DFT results

[the study of a defect (r²SCAN, against HSE06's band edges)] LiNbO3-type ZnGeO3 (R3c), interstitial Li: defect formation energy for a midgap Fermi level, minimized over the allowed atomic chemical potentials = 0.95 eV, formation energy of interstitial Li at mid-gap, referenced to elemental Li = -1.55 eV
[DFT (r2SCAN)] Ca₅AlSiSb (Ima2, orthorhombic): ρ = 2.68 g/cm^3, formation energy with respect to competing phases = 20 meV/atom, energy of cohesion = 3.31 eV per atom, total DOS at the Fermi energy = 0.32 per eV per atom
[r²SCAN+rVV10] Na2Si7As6 (C2/m): elongation of the Wulff shape = 2.31, flatness of the crystal's equilibrium form = 1.93, largest {hkl} Wulff area fraction = 54 %, average surface energy of the equilibrium crystal shape = 0.40 J m⁻², 5 nm particle formation energy = -0.125 eV per atom, sphericity of the equilibrium crystal shape = 0.70
[r²SCAN+rVV10] NiAs-type MgSe (P63/mmc): donor level depth EC − ED (hydrogenic model) = 30.2 meV, hydrogenic donor radius = 16.6 Å, static permittivity εs in the screened Coulomb potential of a point charge = 14.3
[DFT (r2SCAN)] RbTi10O2N9 (R-3m): calculated E_gap = 0.00 eV
[DFT (r2SCAN)] cubic tungsten carbide: mean atomic volume = 10.4 Å^3/atom; vs lab value: WC (P-6m2): volume 10.38 Å³/atom (diffraction)
[HSE06 with spin-orbit coupling where it matters, at 300 K] Sn(SO4)2 (P21/c), carriers: electrons: HSE06 electron DOS mass = 0.44 m_e
[DFT (r2SCAN)] MnIrO₄ (Cmmm, orthorhombic): maximum local moment m_max = 2.71 μ_B, net magnetization = 0.40 T, absolute value of the spin polarization at EF = 65 %, E(lowest non-FM order) − E(FM) = 17 meV per magnetic atom
[r²SCAN+D4] V₁₃O₃₁ (P6̄, hexagonal): ρ = 3.13 g/cm^3, formation energy with respect to competing phases = 61 meV/atom, total DOS at the Fermi energy = 0.20 per eV per atom
[DFT (r2SCAN)] SrCaMgTeO₆ (Pc, monoclinic), (010) surface plane: surface formation energy = 1.36 J m⁻²
[DFT (r2SCAN)] Pt₅Cd₃ (Cmmm, orthorhombic): calculated E_gap = 0.00 eV
[DFT (PBEsol)] Ni₃Al₂Si (P3̄m1, trigonal): shear elastic modulus = 73 GPa, elastic modulus (E) = 193 GPa
[DFT (r2SCAN)] Ca₃GaO (Pm3̄m, cubic), (210) surface plane: surface formation energy = 0.95 J m⁻²
[G₀W₀@HSE06 with spin-orbit coupling] In₅Ga₃N₈ (P4̄, tetragonal), start: HSE06: calculated E_gap = 1.52 eV
[DFT (PBEsol)] KHf₂Ti₂N₅ (C2/m, monoclinic), (001) surface plane: electron work function = 1.61 eV
[DFT (r2SCAN)] AuHf₃₀SbC₁₅Br₂₉ (Cm, monoclinic): calculated E_gap = 0.00 eV